{"compound": "Ag3Sn", "space_group": "No. 221", "method": "r2SCAN+D3(BJ)", "cell volume per atom [A^3/atom]": 18.4, "experiment": "Ag3Sn (Pmmn): volume = 18.49 Å³/atom (diffraction)"}
{"compound": "WCSi", "space_group": "No. 107", "method": "AM05", "ΔH_f [eV atom⁻¹]": 0.39}
{"compound": "Sn2GeSi", "space_group": "No. 115", "method": "PBEsol", "ΔH_f [eV atom⁻¹]": 0.09}
{"compound": "LaAl3", "space_group": "P63/mmc", "method": "r2SCAN", "calculated energy band gap [eV]": 0.00}
{"compound": "NaLi7Se4", "space_group": "No. 215", "method": "HSE06", "calculated energy band gap [eV]": 3.94}
{"compound": "MgZnSe2", "space_group": "R-3m", "system": "+2% biaxial strain in the (0001) plane", "method": "PBE", "cell volume per atom [A^3/atom]": 20.7}
{"compound": "TiSi3C4", "space_group": "No. 115", "system": "+2% (001) biaxial strain, out-of-plane dimension fixed", "method": "GFN1-xTB (tight binding)", "calculated energy band gap [eV]": 0.79}
{"compound": "rock-salt YS", "space_group": "Fm-3m", "system": "+1.6% biaxial strain in the (001) plane, other dimensions held", "method": "PBEsol", "ρ_ab (phonon-limited, 300 K) [micro-ohm cm]": 25.46, "phonon resistivity ρ_ph parallel to c at T = 300 K [micro-ohm cm]": 21.51, "λ": 0.697, "electron mean free path at 300 K [nm]": 4.264}